r²SCAN predicts that LaSO (Cmce) has a lattice parameter a of 13.25 Å, a cell parameter along the b axis of 5.944 Å, a c of 5.939 Å, a mass density of 5.309 g cm⁻³, a mean distance to the closest neighbouring atom of 2.289 Å and a shortest interatomic distance d_min of 2.093 Å. In experiments on LaSO (Cmce), a = 13.215, b = 5.943, c = 5.938 Å (diffraction, on the paper's own axes).
GGA-PBEsol gives MnAl6Si2 (P-62m, No. 189) a lattice parameter a of 6.808 Å, a c of 3.392 Å, a mass density of 3.329 g cm⁻³, a mean distance to the closest neighbouring atom of 2.499 Å and a shortest interatomic distance d_min of 2.446 Å.
HSE06+D3 gives YAsS4 (P-1, No. 2) a lattice parameter a of 6.581 Å, a cell parameter along the b axis of 6.675 Å, a c of 7.006 Å, a mass density of 3.199 g cm⁻³, a mean distance to the closest neighbouring atom of 2.247 Å and a mean interlayer distance of 6.990 Å.
r²SCAN gives V5Au (P2/m, No. 10) a lattice parameter a of 4.411 Å, a cell parameter along the b axis of 3.068 Å, a c of 6.515 Å, a mass density of 9.042 g cm⁻³, a mean distance to the closest neighbouring atom of 2.497 Å and a mean nearest-neighbour (NN) distance of gold for a coordination number of 14 of 2.829 Å.
r²SCAN gives Cd at the Mg position (Cd(Mg)) in MgYCu (C2/m, No. 12) (1-in-12 replacement) a lattice parameter a of 10.33 Å, a cell parameter along the b axis of 3.961 Å, a c of 7.522 Å, a mean dopant-site bond length (CN = 11) of 3.133 Å and a relative change in volume per atom of -0.456 %.
r²SCAN gives Hg substituting for Al in TiCu2Al (Fm-3m) (1 in 8) a lattice parameter a of 6.007 Å, a mean dopant-site bond length (CN = 8) of 2.687 Å and a relative change in volume per atom of 1.187 %.
r²SCAN predicts that C at the As position (C(As)) in Al3BP3As (Pmm2, No. 25) (1-in-4 replacement) has a lattice parameter a of 3.653 Å, a cell parameter along the b axis of 7.412 Å, a c of 5.288 Å, a mean dopant-site bond length (CN = 4) of 1.972 Å and a relative change in volume per atom of -3.947 %.
GGA-PBEsol gives beta-Co a lattice parameter a of 3.463 Å, a mass density of 9.425 g cm⁻³, a mean distance to the closest neighbouring atom of 2.449 Å and a shortest interatomic distance d_min of 2.449 Å. Experiment gives it a = 3.548 Å (α, fcc, phase not stable at room temperature, measurement temperature unclear) and a density of 8.79 g/cm³ (cubic, X-ray).
r²SCAN+D3(BJ) predicts that MoReSe4 (Cm, No. 8) has a lattice parameter a of 13.16 Å, a cell parameter along the b axis of 3.263 Å, a c of 5.748 Å, a mass density of 8.138 g cm⁻³, a mean distance to the closest neighbouring atom of 2.504 Å and a cell angle beta (conventional cell) of 98.61 °.
r²SCAN gives Ga3Al2N2As3 (Cm, No. 8) a lattice parameter a of 19.07 Å, a cell parameter along the b axis of 3.651 Å and a c of 5.128 Å.
r²SCAN gives Sn at the In position (Sn(In)) in ScZrIn (P6_3/mmc, No. 194) (1-in-12 replacement) a lattice parameter a of 5.035 Å, a c of 6.147 Å and a relative change in volume per atom of -0.249 %.
r²SCAN predicts that Ge substituting for Al in InGa2AlSb4 (I-4) (1 in 4) has a lattice parameter a of 6.285 Å, a c of 12.45 Å, a mean dopant-site bond length (CN = 4) of 2.731 Å and a relative change in volume per atom of 0.703 %.
r²SCAN predicts that Pb at the In position (Pb(In)) in LiInSi2O6 clinopyroxene (1-in-4 replacement) has a lattice parameter a of 9.895 Å, a cell parameter along the b axis of 9.225 Å, a c of 5.416 Å, a mean dopant-site bond length (CN = 6) of 2.333 Å and a relative change in volume per atom of 2.541 %.
r²SCAN gives Zr3Pd12In (P4/mmm, No. 123) a lattice parameter a of 3.999 Å and a c of 15.99 Å.
GGA-PBEsol gives Ta at the vanadium position (Ta(V)) (site 2 of 2) in V4MnIr5 (P4/mmm, No. 123) (with 12.5% tantalum) a lattice parameter a of 2.713 Å, a c of 18.33 Å, a mean dopant-site bond length (CN = 12) of 2.731 Å and a relative change in volume per atom of 1.868 %.
r²SCAN gives Rh4Sn3As (Pm) a lattice parameter a of 5.824 Å, a cell parameter along the b axis of 3.733 Å and a c of 6.561 Å.
r²SCAN predicts that ScAu4Zn2Al (R-3m, No. 166) has a lattice parameter a of 4.480 Å and a c of 23.16 Å.
r²SCAN predicts that P at the C position (P(C)) (next to 3 Ta and 3 Ti) in Ti2TaAlC2 (P-3m1, No. 164) (1-in-16 replacement) has a lattice parameter a of 3.095 Å, a c of 18.85 Å, a mean dopant-site bond length (CN = 6) of 2.315 Å and a relative change in volume per atom of 1.777 %.
r²SCAN predicts that Ga at the Sn position (Ga(Sn)) in In3Sn (I4/mmm, No. 139) (1-in-8 replacement) has a lattice parameter a of 4.704 Å, a c of 9.522 Å, a mean dopant-site bond length (CN = 12) of 3.287 Å and a relative change in volume per atom of -1.073 %.
r²SCAN predicts that Mg4Pt5Sn6 (Cm) has a lattice parameter a of 7.738 Å, a cell parameter along the b axis of 4.467 Å and a c of 18.51 Å.
r²SCAN predicts that ordered CdSe0.5S0.5 (P3m1, No. 156) has a lattice parameter a of 4.252 Å, a c of 6.936 Å, a mass density of 5.134 g cm⁻³, a mean distance to the closest neighbouring atom of 2.577 Å and a mean nearest-neighbour (NN) distance of sulfur for a coordination number of 4 of 2.568 Å.
r²SCAN gives Sb substituting for Bi in Sr4PBiO (I4mm) (1 in 5) a lattice parameter a of 4.889 Å, a c of 17.22 Å, a mean dopant-site bond length (CN = 9) of 3.503 Å and a relative change in volume per atom of -0.359 %.
r²SCAN gives Ge at the P position (Ge(P)) in Zn3PBrI2 (Pm, No. 6) (1-in-4 replacement) a lattice parameter a of 6.966 Å, a cell parameter along the b axis of 4.035 Å, a c of 7.199 Å, a mean dopant-site bond length (CN = 4) of 2.409 Å and a relative change in volume per atom of 1.215 %.
HSE gives a Rb substitutional on K in KCNSe (P21/c, No. 14) (1 in 8) a lattice parameter a of 4.636 Å, a cell parameter along the b axis of 7.845 Å, a c of 12.14 Å, a mean dopant-site bond length (CN = 3) of 3.067 Å and a relative change in volume per atom of 0.885 %.